Computed values

1. alpha-SnSe, isolated sheet, 4 layers: DFT-LDA (remark: doubtful) hole effective mass (harmonic mean over directions) 0.254 m_0
2. LiRhAl2 [Fm-3m], Cd substituting for Al, 1 in 16: BLYP average DOS within approximately ±0.4 eV of the Fermi level 0.371 states/eV per atom
3. monoclinic H4MgCdO4 [C2/m]: r2SCAN+rVV10 cell volume per atom 8.8 A^3/atom
4. arsenopyrite-type FeSbS: GGA-PBEsol cell volume per atom 16.0 A^3/atom [experiment: volume = 16.59 Å³/atom (diffraction)]
5. hexagonal VTa2N3 [P-6], point defect Hf_Ta (6-fold site), 16.7% Hf: r2SCAN meta-GGA lattice parameter along the a axis 5.128 Å, c-axis lattice parameter 2.852 Å, mean dopant-site bond length (CN = 6) 2.179 Å, volume change per atom 1.004 %
6. TiIrSi2 [P21/m], neutral Ti-on-Ir antisite, 32-atom cell: GGA-PBEsol average DOS within approximately ±0.4 eV of the Fermi level 0.564 states/eV per atom
7. rhombohedral Bi2Te3 [R-3m]: r2SCAN+D3(BJ) (remark: doubtful: it includes the strain energy of another functional's geometry) ΔEf -0.27 eV per atom [experiment: formation enthalpy = -17.9 kcal/mol, or -0.155 eV/atom (298 K, EMF)]
8. trigonal BeMgO2 (11-20) surface [P3m1], 7.5 Å film: HSE06@PBE theoretical minimum vertical band gap 5.039 eV
9. monoclinic ZnCdCl2Br2 [Cm], isolated sheet, 1 layer: SCAN (remark: doubtful: it includes the strain energy of another functional's geometry) ΔEf -1.18 eV per atom
10. monoclinic CuZn2CdMg2O6 [Cm]: MACE-MPA-0 (machine-learned potential) transverse elastic wave velocity in the polycrystal 2.573 km/s, θD from elastic constants 368.0 K
11. cubic PdZr3Cu4 [Im-3m]: PET-OMat-S (machine-learned potential) cell volume per atom 16.4 A^3/atom
12. Si2GeC [P-4m2]: GGA-PBEsol ρ_calc 3.921 g cm⁻³, mean nearest-neighbour distance 2.061 Å, avg. distance from C to its 4 NNs 1.978 Å, avg. distance from Ge to its 4 NNs 2.311 Å